Calculated properties

compound; space group; system; method; remark; result; measured
delta-molybdenum mononitride; P6_3mc; biaxial ε_∥ = -0.8%, (0001) plane; DFT-r2SCAN; -; V/N 10.0 A^3/atom; unstrained MoN (P63mc): volume 10.01 Å³/atom (diffraction)
ordered In0.5Ga0.5S0.5Se0.5; -; freestanding sheet, biaxial in-plane strain ε = +1.5%; DFT-PBEsol; -; ionization energy 5.96 eV; -
O9 Sn1 Sr3 Ti2; P4/mmm; -; SevenNet-l3i5 (machine-learned potential); without LO-TO splitting; ω_max(Γ) 761 cm^-1; -
ordered Hf0.6Zr0.4C; R-3m; +5.4% shear, axes [0001] and [1-100]; revPBE; -; DOS within ~0.2 eV of E_F 0.137 states/eV per atom; -
Al1 As1 B3 N3; Pmm2; in the unit cell of AlB3N3P; DFT-HSE06; -; theoretical E_g (direct) 1.641 eV; -
Al2 Gd1 O6 Yb1; P-3m1; pressurized to 10 GPa; DFT-HSE06; 4f moments left out; magnetization M 0.70 μB per atom; -
InAlP2; P-4m2; -; DFT-PBE; -; V/N 23.4 A^3/atom; -
D019 Ti3Ga; P6_3/mmc; ε_[11-20] = -0.75%, uniaxial; DFT-PBEsol; -; "ΔE vs. the undeformed cell 0.253 meV per atom; uniaxial stress (tension positive) -0.893 GPa"; -